DFT results

Mg8In3Sn2 (Cmmm) / DFT (r2SCAN) / cell volume per atom 25.1 Å³/atom
Sc4GeSiC2 (P-6m2) / DFT (r2SCAN) / cell volume per atom 16.5 Å³/atom
Ba7Ir(BO3)6 (R-3) / DFT (r2SCAN) / cell volume per atom 14.7 Å³/atom
TaNbCrFe (F-43m) / DFT (r2SCAN) / cell volume per atom 14.4 Å³/atom
La5Ge3 (P63/mcm) / DFT (r2SCAN) / cell volume per atom 30.7 Å³/atom
Y4Cu3Sb8 (I-42m) / DFT (r2SCAN) / cell volume per atom 24.0 Å³/atom
Ba2MnRuO6 (C2/m) / r²SCAN+U / cell volume per atom 13.3 Å³/atom
MnSO3·3H2O (P212121) / r²SCAN+U+rVV10 / cell volume per atom 9.1 Å³/atom [measured: volume = 9.38 Å³/atom (295 K, diffraction)]
Ag2CoV2Te6 (C2/m) / r²SCAN+rVV10 / cell volume per atom 25.9 Å³/atom
W2Fe5SiB2 (P4/mbm) / DFT (r2SCAN) / cell volume per atom 10.3 Å³/atom
Zr3Pd2Zn (P4/mmm) / DFT (r2SCAN) / cell volume per atom 18.5 Å³/atom
YCuSnSe3 (P21/m) / r²SCAN+rVV10 / cell volume per atom 24.2 Å³/atom
YPd5Ga7 (Imm2) / DFT (r2SCAN) / cell volume per atom 16.3 Å³/atom
HgRuBr2F4 (C2/m) / r²SCAN+rVV10 / cell volume per atom 17.6 Å³/atom
ZrSn2Br8 (C2/m) / r²SCAN+rVV10 / cell volume per atom 32.5 Å³/atom
Nb2Ir2In (P4/mbm) / DFT (r2SCAN) / cell volume per atom 17.5 Å³/atom
CsAgCl4 (C2/c) / r²SCAN+rVV10 / cell volume per atom 29.2 Å³/atom
PtZr6N4 (Cmcm) / DFT (r2SCAN) / cell volume per atom 14.4 Å³/atom
CeMgGeH (P4/nmm) / DFT (r2SCAN) / cell volume per atom 18.4 Å³/atom
Pd3Au4Zn2 (C2/m) / DFT (r2SCAN) / cell volume per atom 16.4 Å³/atom
YGaSi (I41md) / DFT (r2SCAN) / cell volume per atom 19.7 Å³/atom
ScRh6GeP3 (P-6) / DFT (r2SCAN) / cell volume per atom 14.4 Å³/atom
RbTl2Al3F12 (R-3m) / DFT (r2SCAN) / cell volume per atom 14.6 Å³/atom
MgIn4SnSe8 (R3m) / r²SCAN+rVV10 / cell volume per atom 26.9 Å³/atom
V6Ru5Rh (C2/m) / DFT (r2SCAN) / cell volume per atom 13.5 Å³/atom
Cu2HgI3Cl (Cm) / r²SCAN+rVV10 / cell volume per atom 30.3 Å³/atom
AuAt (C2/m) / r²SCAN+rVV10 / cell volume per atom 36.1 Å³/atom
Hf4C2AsP (P-6m2) / DFT (r2SCAN) / cell volume per atom 15.5 Å³/atom
YSc4Zn5 (P4/mmm) / DFT (r2SCAN) / cell volume per atom 19.3 Å³/atom
Rb3WCl7 (P4/mbm) / r²SCAN+U+rVV10 / cell volume per atom 29.8 Å³/atom
PbNbVO6 (P3) / DFT (r2SCAN) / cell volume per atom 13.7 Å³/atom
Sr2Bi (I4/mmm) / r²SCAN+rVV10 / cell volume per atom 38.7 Å³/atom [measured: volume = 36.98 Å³/atom (diffraction)]